Simulation summary

formula & space group & experiment & functional & result \\
\hline
Hf$_4$AuSiC$_2$ & P-6m2 & - & DFT (r2SCAN) & density 12.55 g/cm³; mean distance to the nearest neighbour 2.426 Å; lattice constant a 3.283 Å; lattice constant c 13.65 Å; mean distance from the Hf site to its 3 nearest neighbours 2.283 Å \\
CoNiTe$_4$ & P2$_1$/c & - & DFT (r2SCAN) & density 8.178 g/cm³; mean distance to the nearest neighbour 2.587 Å; lattice constant a 6.357 Å; lattice constant b 6.336 Å; lattice constant c 6.333 Å; β of the conventional cell 90.79 ° \\
Ta$_2$VMo & Fm-3m & - & DFT (r2SCAN) & density 13.02 g/cm³; mean distance to the nearest neighbour 2.762 Å; lattice constant a 6.378 Å; mean distance from the Ta site to its 8 nearest neighbours 2.762 Å \\
PbGe$_2$Te$_3$ & Cm & - & DFT-PBEsol & density 7.070 g/cm³; mean distance to the nearest neighbour 2.865 Å; lattice constant a 7.514 Å; lattice constant b 12.96 Å; lattice constant c 4.290 Å; β of the conventional cell 124.3 ° \\
ZrTiHf2O8 & Immm & - & DFT (r2SCAN) & density 7.182 g/cm³; mean distance to the nearest neighbour 2.017 Å; lattice constant a 6.326 Å; lattice constant b 6.751 Å; lattice constant c 6.758 Å; mean distance from the Hf site to its 6 nearest neighbours 2.074 Å \\
LiS & P-6m2 & - & DFT (r2SCAN) & density 1.926 g/cm³; mean distance to the nearest neighbour 2.368 Å; lattice constant a 3.938 Å; lattice constant c 5.006 Å; mean distance from the Li site to its 6 nearest neighbours 2.600 Å \\
HfVInC & P-3m1 & - & DFT (r2SCAN) & density 9.516 g/cm³; mean distance to the nearest neighbour 2.350 Å; lattice constant a 3.205 Å; lattice constant c 13.97 Å; mean distance from the Hf site to its 3 nearest neighbours 2.233 Å \\
Li$_2$InAlSe$_3$S & Cm & - & hybrid DFT (HSE06) & density 3.745 g/cm³; mean distance to the nearest neighbour 2.386 Å; lattice constant a 7.896 Å; lattice constant b 7.994 Å; lattice constant c 7.137 Å; β of the conventional cell 123.3 ° \\
Cd2GeSn3Se6 & C2/m & - & DFT (r2SCAN) & density 6.244 g/cm³; mean distance to the nearest neighbour 2.917 Å; lattice constant a 13.06 Å; lattice constant b 5.850 Å; lattice constant c 8.272 Å; β of the conventional cell 108.4 ° \\
Ta$_2$WSi$_6$ & C222 & - & DFT (r2SCAN) & density 9.382 g/cm³; mean distance to the nearest neighbour 2.547 Å; lattice constant a 4.708 Å; lattice constant b 8.239 Å; lattice constant c 6.518 Å; mean distance from the Ta site to its 10 nearest neighbours 2.676 Å \\
Ca$_2$H$_3$Br & P-3m1 & a = 3.914, c = 6.97 Å (cell quoted from ICSD entry 420928) & DFT (r2SCAN) & density 3.009 g/cm³; mean distance to the nearest neighbour 2.439 Å; lattice constant a 3.894 Å; lattice constant c 6.855 Å; mean distance from the Ca site to its 7 nearest neighbours 2.402 Å \\
Mg$_2$CdZn$_3$S$_6$ & P3m1 & - & hybrid DFT (HSE06) & density 4.369 g/cm³; mean distance to the nearest neighbour 2.574 Å; lattice constant a 3.663 Å; lattice constant c 17.98 Å; mean distance from the S site to its 6 nearest neighbours 2.592 Å \\
BaLuO$_6$Br & P312 & - & DFT (r2SCAN) & density 5.745 g/cm³; mean distance to the nearest neighbour 1.942 Å; lattice constant a 5.422 Å; lattice constant c 5.542 Å; mean distance from the Br site to its 6 nearest neighbours 1.798 Å \\
Cs$_2$SCl$_6$ & Fm-3m & - & DFT (r2SCAN) & density 3.114 g/cm³; mean distance to the nearest neighbour 2.628 Å; lattice constant a 10.29 Å; mean distance from the S site to its 6 nearest neighbours 2.337 Å \\
CaVPt$_2$Sn & I-4m2 & - & DFT (r2SCAN) & density 9.979 g/cm³; mean distance to the nearest neighbour 2.724 Å; lattice constant a 4.149 Å; lattice constant c 11.60 Å; mean distance from the V site to its 8 nearest neighbours 2.779 Å \\
CdSe & P4$_2$/mnm & CdSe (P63mc): density = 5.74 g/cm³ (300 K) & DFT (r2SCAN) & density 5.240 g/cm³; mean distance to the nearest neighbour 2.630 Å; lattice constant a 7.449 Å; lattice constant c 4.373 Å; mean distance from Se to its 4 nearest neighbours 2.661 Å \\